First-principles data

Calculations on D019 Fe3Ge in No. 194 with PBEsol+SOC yield an electronic DOS in a window of about ±0.4 eV centered on the Fermi energy of 0.812 states/eV per atom, a highest spin moment of any atom of 2.194 μ_B and a maximum on-site orbital magnetic moment (absolute value) of 0.056 μ_B. In the lab, it shows an ordered moment of 2 μB (hexagonal kagome, Mn3Sn type, for Fe).
Calculations on Cd replacing Nb (Cd_Nb) (site 2 of 2) in monoclinic Nb6C5 in No. 12 (substitution level 1/18) with DFT-r2SCAN yield an electronic DOS in a window of about ±0.4 eV centered on the Fermi energy of 0.301 states/eV per atom.
With DFT-HSE06, we obtain for TaVGe in P-62m an electronic DOS in a window of about ±0.4 eV centered on the Fermi energy of 0.171 states/eV per atom, a near-EF spin polarization of -15.88 % and a highest spin moment of any atom of 1.684 μ_B.
Calculations on a neutral As vacancy (V_As) in Sc5Si2As in No. 69 (simulation box of 32 atoms) with DFT-PBEsol (remark: doubtful: it relaxed to a cell whose proportions differ from the given one's by over 8%) yield an electronic DOS in a window of about ±0.4 eV centered on the Fermi energy of 1.238 states/eV per atom.
Calculations on a neutral In vacancy in Rh2ZnIn2 in P4/mbm (30-atom cell) with mBEEF yield an electronic DOS in a window of about ±0.4 eV centered on the Fermi energy of 0.338 states/eV per atom.
Calculations on Lu substituting for Y in Y3AuAl3Ge2 in P31m (1 in 9) with r²SCAN+D3(BJ)-ATM yield an electronic DOS in a window of about ±0.4 eV centered on the Fermi energy of 0.408 states/eV per atom.
With DFT-r2SCAN, we obtain for Co substituting for Ni in Zr5NiSb3 in P63/mcm (25% Co) an electronic DOS in a window of about ±0.4 eV centered on the Fermi energy of 0.636 states/eV per atom.
With DFT-r2SCAN, we obtain for Ti3CN2 in No. 11 an electronic DOS in a window of about ±0.4 eV centered on the Fermi energy of 0.350 states/eV per atom.
With optB88-vdW, we obtain for Sb replacing As (Sb_As) in BaRh2SnAs in No. 107 (substitution level 1/5) an electronic DOS in a window of about ±0.4 eV centered on the Fermi energy of 0.515 states/eV per atom.
With LAK, we obtain for niobium(II) oxide in No. 221 an electronic DOS in a window of about ±0.4 eV centered on the Fermi energy of 0.349 states/eV per atom.
With DFT-r2SCAN, we obtain for S substituting for N (site 6 of 8) in ZrTa4Nb3N8 in P3m1 (12.5% S) an electronic DOS in a window of about ±0.4 eV centered on the Fermi energy of 0.333 states/eV per atom.
With DFT (LDA), we obtain for Ni2H in No. 164 an electronic DOS in a window of about ±0.4 eV centered on the Fermi energy of 1.438 states/eV per atom, a near-EF spin polarization of -15.77 % and a highest spin moment of any atom of 0.152 μ_B.
Calculations on C substituting for N (next to 3 Al and 1 Mo) in MoAlN2 in P3m1 (25% C) with HISS yield an electronic DOS in a window of about ±0.4 eV centered on the Fermi energy of 0.284 states/eV per atom.
With SG4, we obtain for Nb3SnS6 in No. 182 an electronic DOS in a window of about ±0.4 eV centered on the Fermi energy of 0.337 states/eV per atom.
Calculations on a neutral Al vacancy (V_Al) (next to 8 Al and 6 Mn) in Mn3Al4 in No. 139 (simulation box of 35 atoms) with SOGGA yield an electronic DOS in a window of about ±0.4 eV centered on the Fermi energy of 0.708 states/eV per atom, a near-EF spin polarization of -24.67 %, a M_tot per cell of 5.593 μ_B and a highest spin moment of any atom of 1.141 μ_B.
Calculations on CaCu5-type YbNi5 with PBEsol+SOC (remark: 4f moments left out) yield an electronic DOS in a window of about ±0.4 eV centered on the Fermi energy of 1.454 states/eV per atom, a highest spin moment of any atom of 0.443 μ_B and a maximum on-site orbital magnetic moment (absolute value) of 0.043 μ_B.
With DFT-r2SCAN, we obtain for Y4Rh3Au in No. 123 an electronic DOS in a window of about ±0.4 eV centered on the Fermi energy of 0.528 states/eV per atom.
Calculations on a neutral Al vacancy (V_Al) (14-fold site) in CoNi2Cu3Al6 in No. 65 (simulation box of 24 atoms) with r²SCAN+rVV10 yield an electronic DOS in a window of about ±0.4 eV centered on the Fermi energy of 0.344 states/eV per atom, a near-EF spin polarization of -7.24 %, a M_tot per cell of 1.768 μ_B and a highest spin moment of any atom of 0.952 μ_B.
Calculations on CoIn2 in No. 70 with HSEsol yield an electronic DOS in a window of about ±0.4 eV centered on the Fermi energy of 0.466 states/eV per atom.
With DFT-PBEsol, we obtain for Sc replacing Co (Sc_Co) in full-Heusler MnCo2Al (substitution level 1/16) an electronic DOS in a window of about ±0.4 eV centered on the Fermi energy of 0.642 states/eV per atom, a near-EF spin polarization of 62.23 %, a M_tot per cell of 32.11 μ_B and a highest spin moment of any atom of 2.631 μ_B.
Calculations on Ag replacing Pd (Ag_Pd) in B2 PdCu in No. 221 (substitution level 1/16) with DFT-r2SCAN yield an electronic DOS in a window of about ±0.4 eV centered on the Fermi energy of 0.706 states/eV per atom.
Calculations on neutral C in an interstitial position (C_i) in Zr4N3 in No. 139 (simulation box of 35 atoms) with DFT (LDA) yield an electronic DOS in a window of about ±0.4 eV centered on the Fermi energy of 0.414 states/eV per atom.
With DFT-r2SCAN, we obtain for Zr replacing Mo (Zr_Mo) in A15 Mo3Sn in No. 223 (substitution level 1/24) an electronic DOS in a window of about ±0.4 eV centered on the Fermi energy of 0.537 states/eV per atom.
Calculations on a neutral Zn vacancy (V_Zn) (site 1 of 3) in Sr2CaZn9 in No. 12 (simulation box of 36 atoms) with r²SCAN+rVV10 yield an electronic DOS in a window of about ±0.4 eV centered on the Fermi energy of 0.441 states/eV per atom.
Calculations on Mg4PdBi in C2/c with DFT-r2SCAN yield an electronic DOS in a window of about ±0.4 eV centered on the Fermi energy of 0.317 states/eV per atom.
With rVV10, we obtain for Sb substituting for S in Pt4SSe6Te in P1 (1 in 4) an electronic DOS in a window of about ±0.4 eV centered on the Fermi energy of 0.316 states/eV per atom.
Calculations on neutral In on the Ti site (In_Ti) in Ti4AgIn3 in No. 139 (simulation box of 32 atoms) with DFT-PBEsol yield an electronic DOS in a window of about ±0.4 eV centered on the Fermi energy of 0.974 states/eV per atom.
Calculations on NbRh7 in Fm-3m with HLE17 yield an electronic DOS in a window of about ±0.4 eV centered on the Fermi energy of 1.225 states/eV per atom.
Calculations on Sc5SnSe4 in No. 87 with HSE12 yield an electronic DOS in a window of about ±0.4 eV centered on the Fermi energy of 0.363 states/eV per atom.
Calculations on Ag replacing Mg (Ag_Mg) (next to 2 Al, 2 In and 8 Mg) in Mg6InAl in No. 123 (dopant: Ag, 4.17%) with DFT-r2SCAN yield an electronic DOS in a window of about ±0.4 eV centered on the Fermi energy of 0.382 states/eV per atom.
Calculations on a neutral Ni vacancy (V_Ni) (site 4 of 4) in MnFePt2Ni4 in No. 25 (simulation box of 32 atoms) with r²SCAN+rVV10 yield an electronic DOS in a window of about ±0.4 eV centered on the Fermi energy of 0.553 states/eV per atom, a near-EF spin polarization of -37.26 %, a M_tot per cell of 41.94 μ_B and a highest spin moment of any atom of 3.909 μ_B.
With HISS, we obtain for Pb replacing In (Pb_In) (site 2 of 2) in In3BiTe4 in No. 59 (substitution level 1/12) an electronic DOS in a window of about ±0.4 eV centered on the Fermi energy of 0.376 states/eV per atom.